First-principles data

With MACE-MPA-0 (machine-learned potential), we obtain for TaAl12 (Im-3) a volume of 16.8 A^3/atom. With PBE+U, we obtain for Ni3Pb2F10 (C2/m, #12) a volume of 13.2 A^3/atom. Calculations on ordered GeS0.125Se0.5Te0.375 (Pm, #6) (uniaxial strain ε = +3% along [010]) with rev-vdW-DF2 yield a volume of 25.2 A^3/atom. With DFT-PBEsol, we obtain for Al2NBr (R3m, #160) (P = 1 GPa) a volume of 17.8 A^3/atom. With DFT (r2SCAN), we obtain for SnZnPSb (I2_12_12_1, #24) a volume of 26.8 A^3/atom. With EAM (force field), we obtain for Al5Cu2 (P6_3/mmc, #194) (remark: doubtful: it relaxed to a cell whose proportions differ from the given one's by over 8%) a volume of 16.0 A^3/atom. Calculations on TaGe2Sb (P3m1, #156) with r2SCAN+D3(BJ) yield a volume of 24.3 A^3/atom. With MACE-MPA-0 (machine-learned potential), we obtain for ordered Zr0.5Ti0.5N (P4/mmm, #123) (uniaxial strain ε = -1.5% along [001]) a volume of 11.0 A^3/atom. With DFT-PBEsol, we obtain for NbTaO5 (Pm, #6) (biaxial ε∥ = +3%, (001) plane) a volume of 14.4 A^3/atom. With PBE+D3(BJ), we obtain for ordered InTe0.5Se0.25S0.25 (P3m1, #156) (P3m1 ordered phase, 0% dissimilar pairs) a volume of 31.2 A^3/atom. Calculations on HfSSe (P3m1, #156) with optB88-vdW yield a volume of 24.0 A^3/atom. Calculations on PbCsBrCl2 perovskite (P4/mmm, #123) with PET-MAD-S 1.6 (machine-learned potential) yield a volume of 38.3 A^3/atom. Calculations on ordered Mg0.25Cd0.75O (Pmm2, #25) (P = 10 GPa) with DFT-PBEsol yield a volume of 11.6 A^3/atom. When SnS (Fm-3m) is measured, the volume is 24.39 Å³/atom (diffraction). Calculations on NaCl-type SnS with revPBE yield a volume of 26.0 A^3/atom. Calculations on HfZr4C2O3 (R-3m) with DFT-PBEsol yield a volume of 12.2 A^3/atom. With DFT-PBE, we obtain for ordered Cd0.5Hg0.5Te (P3m1, #156) (P3m1 ordered phase, 38% dissimilar pairs) a volume of 36.6 A^3/atom.